Simulation summary

| compound | symmetry | system | functional | remark | ionisation energy [eV] | measured |
|---|---|---|---|---|---|---|
| WMoSSe3 | Cm | sheet, 2 layers | HSE06@PBE | - | 5.52 | - |
| paraguanajuatite (Bi₂Se₃) | - | 2D sheet, 2L | r2SCAN+D3(BJ) | - | 5.87 | - |
| MoSeTe | P-3m1 | 2D sheet, 2L | vdW-DF-cx | - | 4.23 | - |
| Sn₄Se₃S₅ | Cm | 2D sheet, 1 ML | PBE+D3 | doubtful | 6.28 | - |
| InGaSSe | P3m1 | sheet, 3 layers | PBE+D3(BJ) | doubtful | 5.43 | - |
| rutile SnO₂ | P4₂/mnm | (100) surface, 7.2 Å thin film | GGA-PBEsol | - | 8.00 | SnO2 (rutile, P42/mnm): ionisation energy 8.5 eV |
| zinc-blende AlSb | - | (110) surface, 4.4 Å thin film | GGA-PBEsol | - | 5.16 | ionisation energy 5.22 eV (single crystal, (110) face, 2e+17 carriers per cm³, 300 K, p-type, photoemission threshold) |
| Li₂SnN₂ | P-3m1 | (10-11) surface, 5.1 Å thin film | GGA-PBEsol | - | 3.87 | - |
| 2H epsilon-GaSe | - | 2D sheet, 2L | PBE+D3(BJ) | - | 5.46 | GaSe (P-6m2): ionisation energy 5.4 eV (ultraviolet photoemission in ultrahigh vacuum) |
| zinc-blende GaP | - | (110) surface, 15.6 Å thin film | GGA-PBE | - | 5.30 | ionisation energy 5.95 eV ((110) face) |
| Ga₅P₄As | Cm | (010) surface, 5.9 Å thin film | WC | - | 5.37 | - |
| SbAsP2 | P1 | sheet, 1 layer | PBE+D3 | doubtful | 3.92 | - |
| Li₂ZnGeO₄ | C2/m | (010) surface, 7.3 Å thin film | GGA-PBEsol | - | 5.85 | - |
| Sc₂AlN₃ | Cmc2₁ | (100) surface, 5.3 Å thin film | PW91 | - | 2.89 | - |
| Ag₄SeTe | Pc | (010) surface, 4.3 Å thin film | GGA-PBEsol | - | 5.05 | - |
| Ga₆Te₃SeS₂ | - | 2D sheet | GGA-PBEsol | doubtful | 5.36 | - |